delafossite FeCuO2 by r2SCAN+U -> bulk elastic modulus 159 GPa [observed: bulk modulus 156 GPa (delafossite, powder, 3rd-order Birch-Murnaghan fit, high-pressure XRD)]
RuBiO5 (P1) by DFT-HSE06 (remark: without spin-orbit coupling) -> HSE06 conduction-band complexity factor 1, smallest principal electron effective mass (HSE06) 0.77 m_0, maximum eigenvalue of the electron effective mass tensor at the HSE06 level 6.25 m_0, minimum vertical separation between the two lowest conduction bands near the CBM (HSE06) 0.20 eV, assured Fermi surface complexity factor for electrons from HSE06 0.8, assured HSE06 electron DOS effective mass 1.38 m_0
LiCdAlTe3 (Cm) by DFT-HSE06 -> volume 32 A^3/atom
AgSn2Se3 (P-3m1) by r2SCAN+rVV10, from the optical spectrum -> plasma frequency of the conduction electrons 4.25 eV
BiRhTe (P213), (110) surface by r2SCAN+rVV10 -> E_surf 1.2 J/m2
stannite-type ZnCu2SiS4 by r2SCANh -> volume 18 A^3/atom [observed: ZnCu2SiS4 (Pmn21): volume 18.26 Å³/atom (296 K, diffraction)]
Mn5C2 (C2/c) by r2SCAN+rVV10 -> volume 10 A^3/atom [observed: volume 9.66 Å³/atom (298 K, diffraction)]
GaCd2CuSe4 (I-42m), (001)-oriented surface by DFT-r2SCAN -> E_surf 0.5 J/m2
NiTeO4 (P21/c) by DFT-r2SCAN -> shear modulus 93 GPa, Young's modulus E 236 GPa
Ga2SrTe4 (Cccm) by DD-r2SCANH with spin-orbit coupling -> bandgap difference (lowest direct − fundamental, DD-r2SCANH) 0.24 eV
SrZnBr4 (I41/a) by DFT-r2SCAN -> formation energy per atom -1.7 eV atom⁻¹
Dy2SrO4 (Pnma) by DFT-r2SCAN -> bulk elastic modulus 122 GPa
Sc2TeO6 (P321) by Boltzmann equation in r2SCAN -> Wigner coherence term as a fraction of the total lattice thermal conductivity at 300 K (r2SCAN, Boltzmann transport) 7.41 %, lattice thermal conductivity anisotropy ratio κ_max/κ_min at 300 K (BTE, r2SCAN) 1.14, lattice thermal conductivity along the least conductive direction at 300 K (r2SCAN) 6.90 W/(m·K), average relative linewidth ⟨Γ/ω⟩ at 300 K from the r2SCAN phonon Boltzmann equation 1.31 %, direction-averaged lattice contribution to the thermal conductivity at 300 K from Boltzmann transport theory at the r2SCAN level 7.22 W/(m·K)
ordered Zr0.75Ti0.25O2 (Fmm2), treated as non-magnetic by DFT-HSE06 -> formation energy per atom -3.5 eV atom⁻¹
ReTeSe (F-43m) by AMSET without the carriers' screening of phonons (r2SCAN's bands fitted to HSE06's, with spin-orbit coupling) -> best-to-worst-axis S²σ ratio at 600 K from AMSET, at the electron concentration that maximizes the best-axis S²σ 1.0, AMSET power factor at 600 K and optimal electron doping along the most favourable axis 38.3 μW/(cm K²), electrical conductivity σ calculated with AMSET for 10¹⁹ cm⁻³ electron doping at 600 K 67 S/cm, electron mobility at n = 10¹⁹ cm⁻³ and 600 K (AMSET) 18 cm² V⁻¹ s⁻¹
L12 AlFe3 by r2SCAN, at 300 K with vibrations -> equilibrium volume at 300 K (r2SCAN + phonons) 12.23 A^3/atom